First-principles data

Crystal; Space group; System; Functional; Remark; Computed E_g [eV]; observed
Bi2 Ga2 O7 Sr1; R32; -; HSE06; -; 4.44; -
ScRhAu2; I4/mmm; -; MS2; -; 0.00; -
Ag1 Ru1; P3m1; -; r2SCAN; -; 0.00; -
K1 La1 Te2; R3m; -; PBEsol; -; 1.59; -
ordered Mg0.25Zn0.75S; R3m; -; r2SCAN; -; 2.83; Mg0.25Zn0.75S (alloy, P63mc): band gap = 3.95 eV (film, 300 K, optical transmission)
As1 Ga1 Na1; C2/m; under biaxial strain of -1% in the (001) plane; BEEF-vdW; doubtful: the gap is so narrow that the bands may be crossed or inverted; 0.14; -
Ge3 Ti2 Zn1; Amm2; +2% biaxial strain in (100), no Poisson relaxation; HSE12s; -; 0.00; -
Li1 Na1 O4 Se1; I-4; -; SCAN; -; 4.84; -
hexagonal Gd2O3; -; +1.12% shear, axes [1-100] and [0001]; HSE06; doubtful: the k-points may have missed a band edge, or a crossing of bands; 5.51; unstrained Gd2O3 (Ia-3): band gap = 5.4 eV (at an unstated temperature)
Ba2 Ge1 O4; Pnma; -; DD-RSH-CAM+SOC; -; 7.67; -
Al6P2AsSb3; P3m1; +3% biaxial strain in the (11-20) plane, other dimensions held; HISS; -; 1.11; -
Cs2 P2 Si1; Ibam; -; HSE06; -; 2.02; -